Simulation summary

A sheet of MoSeTe (-1.5% uniaxial strain along the shortest lattice vector) was studied in Stillinger-Weber (force field), where its E(ε) − E(0) equals 2.167 meV/atom and its σ<sub>2D</sub> (uniaxial, tensile positive) equals -1.363 N/m.
Within vdW-DF-cx, Rb<sub>2</sub>Ni<sub>3</sub>S<sub>4</sub> (Fmmm) (-2.25% strain applied along the [010] axis) is found to have a cell volume per atom of 20.9 Å^3/atom.
Within DFT-PBE, MnP-type PdGe (Pnma) (+3.6% shear strain between [100] and [001]) is found to have a mean nearest-neighbour distance of 2.521 angstrom, a shortest bond length from Pd to its first coordination sphere of 2.489 angstrom and a longest Pd bond length in the first coordination shell of 3.066 angstrom.
In<sub>3</sub>Sn<sub>2</sub> (C2/m) was studied in DFT (LDA) (remark: doubtful: it includes the strain energy of another functional's geometry), where its formation energy from the elements equals 0.03 eV atom⁻¹.
NaLaO2 (R-3m) was studied in DFT-PBE, where its theoretical VBM–CBM gap equals 4.06 eV.
GaS (gallium monosulfide) (R3m) (+2.4% strain applied along the [0001] axis) was studied in PBE+D3(BJ), where its mean lateral strain ε<sub>lat</sub> equals -0.145 %.
Within GFN1-xTB (tight binding), ordered W<sub>0.75</sub>Mo<sub>0.25</sub>Se<sub>2</sub> (P-6m2) is found to have a cell volume per atom of 19.0 Å^3/atom.
SrPbNd<sub>4</sub>O<sub>8</sub> (Amm2) ((010) biaxial strain, ε = +3%) was studied in DFT-PBE, where its cell volume per atom equals 17.6 Å^3/atom.
HgFe5O8 (I-4m2) was studied in PBE+U, where its formation energy from the elements equals -1.50 eV atom⁻¹.
Within SevenNet-0 (machine-learned potential), Ge (germanium) is found to have a cell volume per atom of 23.8 Å^3/atom. As measured, it has a volume of 22.64 Å³/atom (298 K, diffraction).
Within DFT-PBEsol, YNbO<sub>4</sub> (yttrium orthoniobate) (I-4m2) (remark: doubtful) is found to have a conduction-band effective mass of 0.46 m_0.
Within DFT (LDA), Cu<sub>2</sub>InAlSe<sub>4</sub> (P-3m1) (+1.5% strain applied along the [11-20] axis) is found to have an E(ε) − E(0) of 0.843 meV/atom and a uniaxial stress (+ tensile, − compressive) of 0.777 GPa.